PBE+D3(BJ) gives a sheet of LaTe3 (Cmcm) (1 layer) a formation energy of -1.02 eV per atom. DFT (LDA) gives Pb3CdSeSTe2 (P1) (remark: doubtful: it includes the strain energy of another functional's geometry) a formation energy of -0.40 eV per atom. rev-vdW-DF2 gives rock-salt ZrN (Fm-3m) (remark: doubtful: it includes the strain energy of another functional's geometry) a formation energy of -1.94 eV per atom. When it is measured, the formation enthalpy is -87 kcal/mol (298 K). SevenNet-l3i5 (machine-learned potential) predicts that W3SiGe5 (Fmm2) has a formation energy of -0.02 eV per atom. SCAN predicts that InAl2Sb3 (P3m1) (remark: doubtful: it includes the strain energy of another functional's geometry) has a formation energy of -0.19 eV per atom. DFT-r2SCAN gives MgHfTiO5 (Amm2) (remark: doubtful: it includes the strain energy of another functional's geometry) a formation energy of -3.48 eV per atom. MACE-MPA-0 (machine-learned potential) gives BaCuInH6 (F-43m) a formation energy of -0.10 eV per atom. PET-OMat-S (machine-learned potential) predicts that Ga5Al2As3Sb4 (R3m) has a formation energy of -0.20 eV per atom. DFT-PBEsol predicts that TaTi2C3 (Immm) has a formation energy of -0.90 eV per atom. rev-vdW-DF2 gives a sheet of Ta2PdSe6 (C2/m) (1 layer) a formation energy of -0.60 eV per atom. DFT-r2SCAN predicts that rutile TiO2 (remark: doubtful: it includes the strain energy of another functional's geometry) has a formation energy of -3.36 eV per atom. In experiments on it, the formation enthalpy is -943.9 kJ/mol, or -3.261 eV/atom (298 K, CODATA review of thermochemical data). PET-OMat-S (machine-learned potential) gives VPtNi (C2/c) a formation energy of -0.43 eV per atom. DFT (LDA) predicts that Co4Cu3Ag (P-6m2) has a formation energy of 0.27 eV per atom. MACE-MPA-0 (machine-learned potential) predicts that TaNb3N4 (P-6m2) has a formation energy of -1.10 eV per atom. DFT-PBEsol predicts that ReMoSbS2 (Pm) has a formation energy of -0.42 eV per atom. DFT-PBEsol gives CsKRb2Zr2F12 (P3m1) a formation energy of -3.42 eV per atom. PET-OMat-S (machine-learned potential) predicts that Ga5AlN6 (R3) has a formation energy of -0.68 eV per atom. DFT-PBEsol predicts that LaSc2S3 (Immm) has a formation energy of -2.00 eV per atom. PBE+D3(BJ) gives SnGeS2Se2 (Pm) a formation energy of -0.33 eV per atom. DFT-PBEsol gives Co3Cu2AgSn2 (Pmm2) a formation energy of 0.10 eV per atom. r2SCAN+rVV10 gives 1T-PtSe2 (remark: doubtful: it includes the strain energy of another functional's geometry) a formation energy of -0.43 eV per atom. PET-MAD-S 1.6 (machine-learned potential) gives Zn3CdTe2Se2 (Fmm2) a formation energy of -0.69 eV per atom. PET-MAD-S 1.6 (machine-learned potential) gives TiSSe (R3m) (remark: doubtful: it includes the strain energy of another functional's geometry) a formation energy of -1.25 eV per atom. DFT-PBE predicts that L10 NiFe has a formation energy of -0.06 eV per atom.